Computed values

[MS2] CGeSi (P-3m1): density of states within about 0.2 eV of the Fermi level = 0.138 states/eV per atom
[sX-LDA] Zr4S2Se5Te (P3m1), +0.75% (0001) biaxial strain: density of states within about 0.4 eV of the Fermi level = 0.177 states/eV per atom
[r²SCAN] Heusler LuNi2Sn (Fm-3m): volume = 15.9 Å³/atom [lab value: volume = 15.97 Å³/atom (diffraction)]
[PET-OMat-S (machine-learned potential)] TaFeGa5 (P4/mmm): volume = 15.8 Å³/atom
[r²SCAN] SrSnF6 (R-3m): volume = 13.7 Å³/atom
[PET-OMAD-S (machine-learned potential)] Cs2TlCl3 (Immm): shear modulus (Hill average) = 6.57 GPa, Young's modulus (Hill average) = 17.49 GPa, Poisson's ratio (Hill average) = 0.331, longitudinal speed of sound in a polycrystal = 2.471 km/s, transverse speed of sound in a polycrystal = 1.243 km/s, elastic Debye temperature = 124.0 K
[N12] Al4Fe2IrRh (P4/mmm) (remark: doubtful: it includes the strain energy of another functional's geometry): formation energy = -0.76 eV/atom
[GGA-PBEsol] W2Fe3P (P63/mmc): lattice constant a = 4.717 Å, lattice constant c = 7.276 Å, density = 13.41 g/cm³, mean distance to the nearest neighbour = 2.405 Å
[r²SCAN] Sr2Ti2O5 (Pmmm), lattice fixed to that of Ba2Ti2O5: theoretical band gap = 0.00 eV
[mTASK] Ag4CaBi2 (C2/m): density of states within about 0.2 eV of the Fermi level = 0.120 states/eV per atom
[GGA-PBEsol] YPdMn (Pmma) (remark: not the ground state; doubtful): density of states within about 0.2 eV of the Fermi level = 0.782 states/eV per atom, shear modulus (Hill average) = 37.55 GPa, Young's modulus (Hill average) = 101.5 GPa, Poisson's ratio (Hill average) = 0.351, longitudinal speed of sound in a polycrystal = 4.676 km/s, transverse speed of sound in a polycrystal = 2.238 km/s
[HSE06] A15 Nb3Si, ε = +2.4% along [001], all other strain components zero: theoretical band gap = 0.00 eV [lab value: unstrained Nb3Si (A15, Pm-3n): band gap = 0 eV (a metal, no gap)]
[r²SCAN] CsMg3ZnPAs2 (Pmm2), -1.5% biaxial strain in the (010) plane, other dimensions held: hole mass (harmonic mean over directions) = 0.439 m_e, median energy of the optical transitions = 4.469 eV, energy relative to the unstrained cell = 3.343 meV/atom, mean in-plane stress, positive in tension = -1.384 GPa
[r²SCAN] Hf2NbIn (Cmcm): density = 11.37 g/cm³, mean distance to the nearest neighbour = 2.921 Å, lattice constant a = 6.503 Å, lattice constant b = 10.15 Å, lattice constant c = 4.996 Å, mean distance from the In site to its 12 nearest neighbours = 3.101 Å
[GGA-PBEsol] Mg8Al (I4/mmm): lowest optical phonon at the zone centre (negative if imaginary) = 134.2 cm⁻¹
[r²SCAN] Ti2Rh2In (P4/mbm): formation energy = -0.69 eV/atom
[r²SCAN] CrPS3 (C2/m): magnetic moment = 0.64 μB/atom
[MACE-MPA-0 (machine-learned potential)] MnCr2SiSe6 (R3), +1% (0001) biaxial strain: energy relative to the unstrained cell = 1.493 meV/atom, mean in-plane stress, positive in tension = 1.158 GPa
[BLYP] MgV2O4 (I41/amd), at a pressure of 10 GPa: magnetic moment = 0.00 μB/atom
[r²SCAN] Y6IrO12 (R-3), +1.5% uniaxial strain along [0001]: hole mass (harmonic mean over directions) = 3.124 m_e, largest spin moment on one atom = 1.673 μB, energy relative to the unstrained cell = 1.750 meV/atom, uniaxial stress, positive in tension = 2.893 GPa
[HSE06] chalcopyrite CuGaTe2, uniaxial strain ∥ [110]: +1%: volume = 27.8 Å³/atom
[GGA-PBEsol] MgSc2CSn (P4/mmm): lattice constant a = 4.511 Å, lattice constant c = 4.350 Å, density = 4.595 g/cm³, mean distance to the nearest neighbour = 2.399 Å
[r²SCAN] K2SrPbI6 (Fm-3m): formation energy = -1.53 eV/atom
[HSE06] Au3PSe4 (Pmn21): electron effective mass = 0.36 m_e